VAlTe2O8 (P21/c) was studied in PBE0, where its calculated lowest direct bandgap equals 5.06 eV. As measured, VAlTe2O8 (P21/c) has a band gap of 2.9 eV (UV-vis diffuse reflectance).
Within B3LYP, argyrodite (Ag8GeS6) (geometry optimized with r2SCAN) is found to have a calculated lowest direct bandgap of 1.88 eV. Experimentally, it has a band gap of 1.39 eV (single crystal, photocurrent quantum yield spectra).
Within DD-r²SCANH with spin-orbit coupling, K4GeP4S12 (C2/c) (geometry: r2SCAN-rVV10) is found to have a calculated lowest direct bandgap of 4.07 eV.
Pb2V3O18Se5 (Pnma) (geometry optimized at the r²SCAN+U level) was studied in HLE17, where its calculated lowest direct bandgap equals 2.13 eV.
Bi4GeTe7 (P-3m1) was studied in HSE06+D3, where its calculated lowest direct bandgap equals 0.73 eV. As measured, Bi4GeTe7 (P-3m1) has a band gap of 0.21 eV (powder, temperature dependence of resistivity in the intrinsic region).
Within DFT-r2SCAN, ZrCuRbS3 (Cmcm) is found to have a calculated lowest direct bandgap of 0.85 eV. Experiment gives it a band gap of 1.44 eV (diffuse reflectance).
Fe2LuO4 (R-3m) was studied in HSE06+D3 (remark: D3 may have made this false), where its calculated lowest direct bandgap equals 1.66 eV. When Fe2LuO4 (R-3m) is measured, the band gap is 0.5 eV (optical spectroscopy).
Bi2Ba3TeO9 (P-3c1) was studied in DFT-HSE06, where its calculated lowest direct bandgap equals 3.27 eV.
Within B3LYP, monoclinic copper germanium sulphide (geometry optimized with r2SCAN) is found to have a calculated lowest direct bandgap of 1.45 eV. Measurements on Cu2GeS3 (Cc) find a band gap of 1.59 eV (exciton photoluminescence).
potassium hydride (Fm-3m) was studied in r²SCANh, where its calculated lowest direct bandgap equals 4.51 eV.
triclinic CuWO4 (P-1) was studied in PBE0, where its calculated lowest direct bandgap equals 4.44 eV.
Within DFT-r2SCAN, ferric oxychloride (Pmmn) is found to have a calculated lowest direct bandgap of 1.41 eV.